Simulation summary

Au4Tl3Sn4 in Immm / DFT (r2SCAN) / density ρ 11.30 g/cm^3 / energy relative to competing phases 10 meV per atom / atomisation energy per atom 3.08 eV/atom / total density of states (TDOS) at E_F 0.36 per eV per atom
Nb₃Se₂ in I4/mmm, No. 139 / vdW-DF-cx / density ρ 7.61 g/cm^3 / energy relative to competing phases 33 meV per atom / total density of states (TDOS) at E_F 0.40 per eV per atom
BiSc₂O₂ in I4/mmm, No. 139 / r²SCAN+rVV10 / modulus of rigidity (G) 38 GPa / elastic modulus (E) 100 GPa
BaCdO₂ in Pnma, No. 62, start: HSE06 / G₀W₀@HSE06 with spin-orbit coupling / computed band gap 2.86 eV
K₃ErF₆ in P2₁/c, No. 14 / DFT (r2SCAN) (remark: 4f moments left out) / net magnetic moment μ 0.00 μB/atom
moncheite (PtTe₂) / r²SCAN+D4 / formation energy per atom -0.43 eV/atom; vs experiment: formation enthalpy -81 kJ/mol (powder, 298.15 K, calorimetry)
Ca₂BeN₂ in I4/mmm, No. 139 / DFT (r2SCAN) / r2SCAN-calculated ε_inf 5.06
LaPd₂Al₂ in P4/nmm, No. 129, (100) slab / DFT (r2SCAN) / specific surface energy 1.26 J m-2
DyTh₂ in P-3m1, No. 164 / DFT (r2SCAN) (remark: 4f levels left out) / computed band gap 0.00 eV
Mn₃(PO₄)₂ in P2₁/c, No. 14, (100) slab / r²SCAN+rVV10 / specific surface energy 0.66 J m-2
NiAs-type ZrTe in P63/mmc, (10-10) surface / DFT (r2SCAN) / work function Φ 3.69 eV
As₄Se₄ in P2₁/c, No. 14 / HSE06 with spin-orbit coupling where it matters, averaged at 300 K, over all directions / HSE06 mean hole effective mass m_h* 1.26 m0
ordered Hg₀.₂₅Cd₀.₇₅Te in I-42m, No. 121, (103) slab / DFT (r2SCAN) / specific surface energy 0.34 J m-2
SrSnF₆ in Fm-3m, No. 225 / r²SCAN0 / computed band gap 9.63 eV
Ca₄In₂N in I4₁/amd, No. 141, (100) slab / DFT (r2SCAN) / specific surface energy 0.80 J m-2
Mg2GeSiN4 in Pmn21, Ag on Si's site / the study of a defect (r²SCAN, against HSE06's band edges) / defect formation energy at mid-gap under the most favorable growth conditions 6.59 eV
La₄Ru in I4₁/amd, No. 141 / r²SCAN+rVV10, with faces that a learned potential relaxed and DFT didn't / formation energy of a 5 nm nanoparticle from MLIP-relaxed slabs (no DFT relaxation) 0.023 eV/atom
FER-type zeolite SiO₂ in Immm, No. 71 / DFT (r2SCAN) / formation energy per atom -3.00 eV/atom; vs experiment: SiO2 (P3221): formation enthalpy -910.6 kJ/mol, or -3.146 eV/atom (298.15 K, CODATA key value)
PrNiGe in Pnma, No. 62 / DFT (r2SCAN) / modulus of rigidity (G) 38 GPa / elastic modulus (E) 97 GPa
TaPd₆Ag in P4/mmm, No. 123, (112) slab / DFT (r2SCAN) / specific surface energy 1.58 J m-2
Ta₂GaC MAX phase in P6₃/mmc, No. 194, (0001) slab / the study of adsorption in BEEF-vdW (on RPBE's structures) / BEEF-vdW ensemble spread of the H* binding energy 0.07 eV
Zr2Fe in I4/mcm, (101) surface / DFT (r2SCAN) / work function Φ 3.57 eV
SmMgAu in P-62m, No. 189 / DFT (r2SCAN) / formation energy per atom -0.72 eV/atom
Li₃AlGeO₅ in Pna2₁, No. 33 / r²SCAN+rVV10 / formation energy per atom -2.50 eV/atom